First-principles data

crystal  space group  system  method  remark  result  measured
Ag2BaCl8  I422  -  DFT-r2SCAN  -  calculated energy gap 0.82 eV  -
zinc-blende beryllium telluride  -  -  DFT-PBEsol  -  static k value 8.6  -
Mo4HfTa  P-3m1  -  DFT-PBEsol  -  resistivity–mean free path product in the basal plane 7.624 10⁻¹⁶ Ω m²; ρ0 × λ (∥ c) 7.460 10⁻¹⁶ Ω m²; Hill-averaged Poisson ratio 0.339; longitudinal sound speed in the polycrystalline material 5.157 km/s; transverse elastic wave velocity in the polycrystal 2.548 km/s; θD from the mean sound velocity 335.5 K  -
CuRu2Hf3  P4/mmm  -  DFT-PBEsol  -  K0 182 GPa  -
strontium orthosilicate  I4/mmm  -  MVS  -  calculated energy gap 4.83 eV  -
CaGeF6  Fm-3m  -  DFT-PBEsol  -  average high-frequency dielectric constant 1.916; polarization-averaged long-wavelength refractive index 1.384; birefringence Δn (ne − no) 0.000  -
fcc calcium  -  -  DFT-r2SCAN  -  average volume per atom 43.3 A^3/atom  volume = 43.93 Å³/atom (298 K, diffraction)
Ca4Po3S  Pm-3m  -  DFT-r2SCAN  -  ρ 5.278 g/cm^3; mean nearest-neighbour (NN) spacing 3.182 angstrom; lattice constant a 6.364 angstrom; average distance from the Ca site to its 6 nearest neighbors 3.182 angstrom  -
CaGeSe2  Pm  -  MACE-MPA-0 (machine-learned potential)  -  average volume per atom 25.7 A^3/atom  -
RbCsTe2  Pmc2_1  +2% (001) biaxial strain  DFT-PBEsol  -  wavenumber of the lowest-lying optical phonon at the Brillouin zone centre (negative if imaginary) 22.07 cm^-1  -
Pt6SnZr  Fm-3m  -  DFT-r2SCAN  -  average volume per atom 16.3 A^3/atom  -
ZnCdCaTe2Se  C2  -  r2SCAN+rVV10  -  hole eff. mass (directional harmonic avg.) 1.107 m0  -
NbNi6Si  P-6m2  on the lattice of NbNi6Ga  vdW-DF-cx  -  density of electronic states g(E) within roughly 0.2 eV on either side of the Fermi level 0.444 states/eV per atom  -
GaAlTeSSe  P1  -  DFT-r2SCAN  -  Te–neighbour distance averaged over the 2 closest atoms 2.584 angstrom  -
Sc3Co2Ga  P4/mmm  -2.4% uniaxial strain along [001]  DFT-r2SCAN  -  wavenumber of the lowest-lying optical phonon at the Brillouin zone centre (negative if imaginary) 110.0 cm^-1  -
Cd3MgS4  R3m  -1.5% (10-10) biaxial strain  PET-OMAD-S (machine-learned potential)  -  wavenumber of the lowest-lying optical phonon at the Brillouin zone centre (negative if imaginary) 31.51 cm^-1  -
NiW3B4  Cm  +3.6% shear strain between [100] and [010]  DFT-PBEsol  -  wavenumber of the lowest-lying optical phonon at the Brillouin zone centre (negative if imaginary) 92.79 cm^-1  -
BiGa2Rh4V4Sb  I-4  in the Nb4Rh4Ga2BiSb lattice  PET-MAD-S 1.6 (machine-learned potential)  -  wavenumber of the lowest-lying optical phonon at the Brillouin zone centre (negative if imaginary) 63.40 cm^-1  -
Cu3Li  Pmm2  -  HISS  doubtful  Fermi-surface average of vF 10.66 10⁵ m/s  -
ZnSr2O3  Immm  -  r2SCAN+rVV10  -  average volume per atom 14.7 A^3/atom  -
MgTlO6I  P312  at 4 GPa  DFT-HSE06  -  change in cell volume -2.734 %  -
Fe5W  P-62m  -  PBEsol+DMFT  -  largest screened d-shell local moment in the paramagnetic phase 0.410 μ_B; max. instantaneous d moment 1.839 μ_B; mass enhancement m*/m 1.512  -
Lu2NO  R-3m  -  DFT-PBEsol  -  K0 183 GPa  -
ZnIn2SiO6  R3  -  DFT-r2SCAN  -  hole eff. mass (directional harmonic avg.) 2.154 m0  -